First-principles data

| crystal | space group | system | lab value | functional | volume [A^3/atom] |
|---|---|---|---|---|---|
| TiO2 (titanium dioxide) | Fd-3m, No. 227 | biaxially strained by +2.25% in the (001) plane | unstrained TiO2 (P42/mnm): volume = 10.41 Å³/atom (diffraction) | Buckingham (force field) | 26 |
| Pb3Si5 | Pmm2, No. 25 | -0.5% strain applied along the [100] axis | - | DFT (PBEsol) | 27 |
| AuBe | Pm-3m, No. 221 | - | AuBe (P213): volume = 12.71 Å³/atom (diffraction) | DFT (PBEsol) | 13 |
| TiSO5 | Pnma, No. 62 | - | volume = 12.95 Å³/atom (298 K, diffraction) | CHGNet 0.3.0 (machine-learned potential) | 14 |
| Ga3Al3NAs5 | Pm | -2.4% uniaxial strain along [001] | - | DFT (PBEsol) | 20 |
| Cr2OSe | P-4m2, No. 115 | antiferromagnetic order between adjacent (110) planes | - | DFT-LDA | 15 |
| CdHg4S5 | R3m, No. 160 | - | - | DFT (PBEsol) | 25 |
| TiNbSi2 | Cmmm, No. 65 | biaxially strained by +2.4% in the (001) plane | - | LAK | 16 |